{"formula": "HgIn2Se2", "sg": "R-3m", "xc": "hybrid DFT (HSE06)", "ρ [g/cm^3]": 5.598, "mean nearest-neighbour (NN) spacing [Å]": 2.926, "lattice parameter along the a axis [Å]": 4.038, "lattice parameter c [Å]": 37.07, "average of the 4 shortest interatomic distances from the In site [Å]": 2.685}
{"formula": "Si", "sg": "Ia-3", "experiment": "Si (Fd-3m): highest zone-centre phonon = 520.9 cm⁻¹ (Raman)", "xc": "modified Tersoff (force field)", "remark": "without LO-TO splitting", "highest optical phonon frequency at Γ [cm⁻¹]": 517}
{"formula": "ZrSn3S8", "sg": "R-3m", "xc": "rVV10", "elastic stiffness constant C33 [GPa]": 34.25, "elastic stiffness constant C44 [GPa]": 8.01, "Poisson's ratio from the Hill-averaged bulk and shear moduli": 0.278}
{"formula": "caesium hexafluoroosmate(V)", "sg": "R-3", "xc": "DFT (LDA)", "calculated band gap [eV]": 0.86}
{"formula": "Ti4ZnInN2", "sg": "P-6m2", "xc": "TM", "average volume per atom [Å³ per atom]": 13.6}
{"formula": "Cu3Co4Ge2", "sg": "P-3m1", "xc": "PBEsol+DMFT", "calculated band gap [eV]": 0.00}
{"formula": "Cu2CdGeTe2Se2", "sg": "C2", "xc": "AM05", "remark": "doubtful: it includes the strain energy of another functional's geometry", "formation energy from the elements [eV/atom]": -0.23}
{"formula": "Cs2AuCl", "sg": "Cmcm", "case": "biaxially strained by +1.2% in the (001) plane", "xc": "hybrid DFT (HSE06)", "maximum distance from Cs to its first-shell neighbors [Å]": 3.692, "out-of-plane strain ε⊥ for the (001) orientation [%]": -1.014}
{"formula": "Sc3Se2S", "sg": "Cmcm", "xc": "hybrid DFT (HSE06)", "electronic density of states near the Fermi level (within about 0.4 eV) [states/eV per atom]": 0.436, "ω_max(Γ) of the simulation cell [cm⁻¹]": 298.9, "alloy formation enthalpy from the P63/mmc parent compounds ScS and ScSe [meV atom⁻¹]": 8.213}
{"formula": "TaPtAl", "sg": "F-43m", "xc": "hybrid DFT (HSE06)", "calculated direct band gap [eV]": 0.904}
{"formula": "LuHAt2", "sg": "P63/mmc", "xc": "rVV10", "wavenumber of the lowest-lying optical phonon at the Brillouin zone centre (negative if imaginary) [cm⁻¹]": 11.97}
{"formula": "aluminium nitride", "sg": "R3m", "case": "+1.6% uniaxial deformation along [0001], cell otherwise fixed", "xc": "PET-OMat-S (machine-learned potential)", "strain energy Es [meV atom⁻¹]": 3.259, "uniaxial stress (+ tensile, − compressive) [GPa]": 6.166}
{"formula": "BeAg2TiSe4", "sg": "I-42m", "xc": "PBEsol+DMFT", "calculated band gap [eV]": 0.67}
{"formula": "MoWTi2Si2Ge6", "sg": "C2", "xc": "r²SCAN+SOC", "average volume per atom [Å³ per atom]": 15.0}
{"formula": "ScNiAs", "sg": "F-43m", "case": "biaxially strained by -1.5% in the (001) plane", "xc": "DFT (r2SCAN)", "average volume per atom [Å³ per atom]": 15.9}
{"formula": "Sr3Al2SnGe", "sg": "Imm2", "xc": "BLYP", "electronic density of states near the Fermi level (within about 0.2 eV) [states/eV per atom]": 0.293}
{"formula": "Ba3MgZn2Cu6", "sg": "C2/m", "xc": "HSEsol", "remark": "doubtful", "electronic density of states near the Fermi level (within about 0.4 eV) [states/eV per atom]": 0.432}
{"formula": "In3Al2As2Sb3", "sg": "Imm2", "xc": "hybrid DFT (HSE06)", "calculated band gap [eV]": 0.76}
{"formula": "Pd2InGa", "sg": "Fm-3m", "xc": "DFT (PBEsol)", "ΘD (elastic) [K]": 181.5}
{"formula": "ZrNb2ReS8", "sg": "P3m1", "xc": "DFT (r2SCAN)", "remark": "doubtful: it includes the strain energy of another functional's geometry", "formation energy from the elements [eV/atom]": -1.09}
{"formula": "SrCa2Ga3", "sg": "P4/mmm", "xc": "PET-OMAD-S (machine-learned potential)", "bulk modulus B [GPa]": 35}
{"formula": "SrAuSb", "sg": "P-6m2", "case": "uniaxial [11-20] strain of +0.8%", "xc": "hybrid DFT (HSE06)", "calculated band gap [eV]": 0.00}
{"formula": "SrIn2PbCl6", "sg": "R3", "case": "constrained to the CaIn2PbCl6 lattice", "xc": "DFT (r2SCAN)", "εs": 16.6}
{"formula": "TiTaZrAl5", "sg": "P4/mmm", "xc": "AM05", "average volume per atom [Å³ per atom]": 16.5}
{"formula": "Zr2VIn3", "sg": "R-3m", "xc": "DFT (PBEsol)", "formation energy from the elements [eV/atom]": -0.10}
{"formula": "Sc3CoIrSn", "sg": "I4/mmm", "xc": "DFT (LDA)", "remark": "doubtful: it includes the strain energy of another functional's geometry", "formation energy from the elements [eV/atom]": -0.72}
{"formula": "HfTiZrSn", "sg": "P4mm", "xc": "DFT (LDA)", "electronic density of states near the Fermi level (within about 0.2 eV) [states/eV per atom]": 1.392, "average Fermi velocity [10⁵ m/s]": 2.245}
{"formula": "caesium orthovanadate", "sg": "Imm2", "xc": "hybrid DFT (HSE06)", "conduction-band effective mass [m_e]": 0.62}
{"formula": "rock-salt calcia", "sg": "Fm-3m", "experiment": "electronic permittivity = 3.27, refractive index = 1.838 (free lime in clinker)", "xc": "N12", "mean clamped-ion dielectric constant": 3.692, "mean long-wavelength refractive index": 1.921, "birefringence Δn (ne − no)": 0.000}
{"formula": "SrCd4", "sg": "I4/mmm", "case": "constrained to the SrIn4 lattice", "xc": "hybrid DFT (HSE06)", "remark": "without LO-TO splitting", "highest optical phonon frequency at Γ [cm⁻¹]": 124}
{"formula": "KNa2Au3BiSb", "sg": "R3m", "xc": "DFT (r2SCAN)", "wavenumber of the lowest-lying optical phonon at the Brillouin zone centre (negative if imaginary) [cm⁻¹]": 33.09}
{"formula": "Y2TeSe", "sg": "R3m", "case": "uniaxial [11-20] strain of +0.75%", "xc": "hybrid DFT (HSE06)", "calculated band gap [eV]": 0.00}